monoclinic iron(II) thiocyanate (C2/m, no. 12) | r2SCAN+rVV10 | largest magnetic moment from the spin density integrated over an atomic sphere: 3.22 μB; vs measured: ordered moment 4.95 μB (for Fe, 10 K, neutron powder diffraction)
monoclinic TiWO4 (P2/m, no. 10) | r2SCAN+U shifted to the HSE06 gap | computed absorption onset energy minus bandgap: 0.53 eV | direct-transition absorption onset at α = 10 × 10⁴ cm⁻¹: 1.32 eV | linear absorption coefficient (direct transitions, 589 nm): 15 per μm | theoretical maximum power conversion efficiency of a 0.5 μm thick solar cell from direct absorption: 13.9 %